First-principles data

tetragonal Ba5CuZn4 in #123 was studied in PET-MAD-S 1.6 (machine-learned potential), where its V/N equals 32.9 Å^3/atom.

CaTiIrAl in P4/nmm (-1% biaxial strain in the (110) plane) was studied in r²SCAN, where its V/N equals 17.1 Å^3/atom.

Experiment gives unstrained HfSiO4 (I41/amd) a volume of 10.73 Å³/atom (diffraction). hafnon (HfSiO4) (uniaxially strained by +1% along [001]) was studied in r²SCAN, where its V/N equals 10.7 Å^3/atom.

Experiment gives C8H7BrO2 (P-1) at ambient pressure a volume of 10.70 Å³/atom (173 K, diffraction). Within r²SCAN+D3(BJ), triclinic C8H7BrO2 in #2 (6 GPa) is found to have a V/N of 8.3 Å^3/atom.

orthorhombic ScB3N4 in #38 was studied in PET-OMat-S (machine-learned potential), where its V/N equals 8.2 Å^3/atom.

monoclinic ordered Ga0.5Al0.5N in #8 ((100)-plane biaxial strain: -0.75%) was studied in GGA-PBEsol, where its V/N equals 10.8 Å^3/atom.

Within HSEsol, MgAgHg2Te4 in Ama2 is found to have a V/N of 32.7 Å^3/atom.

Within r²SCAN, trigonal Hf2PdNi3Al2 in #156 (uniaxially strained by -0.5% along [11-20]) is found to have a V/N of 14.8 Å^3/atom.

Within r²SCAN, tetragonal WRu2Ni3Al4 in #99 (uniaxially strained by +1% along [110]) is found to have a V/N of 12.8 Å^3/atom.

orthorhombic CoPt3Ni2Ti3 in #44 was studied in MACE-MPA-0 (machine-learned potential), where its V/N equals 14.8 Å^3/atom.

Within PET-OMAD-S (machine-learned potential), orthorhombic BaRuN3 in #26 is found to have a V/N of 18.6 Å^3/atom.

Within MACE-MPA-0 (machine-learned potential), monoclinic Ta2NiAs in #11 ((100)-plane biaxial strain: +1%) is found to have a V/N of 15.4 Å^3/atom.

In experiments on Hg2SO4 (P2/c), the volume is 16.61 Å³/atom (diffraction). Within PET-OMat-S+D3(BJ) (machine-learned potential), monoclinic Hg2SO4 in #13 is found to have a V/N of 17.4 Å^3/atom.

tetragonal ordered Ba1.5Sr0.5NiAsO6 in #115 was studied in GGA-PBEsol, where its V/N equals 11.8 Å^3/atom.

cubic NbWMn2 in #221 was studied in r²SCAN, where its V/N equals 13.7 Å^3/atom.

rhombohedral ordered AlP0.5As0.5 in #160 was studied in GGA-PBEsol (remark: doubtful: it relaxed to a cell whose proportions differ from the given one's by over 8%), where its V/N equals 21.7 Å^3/atom.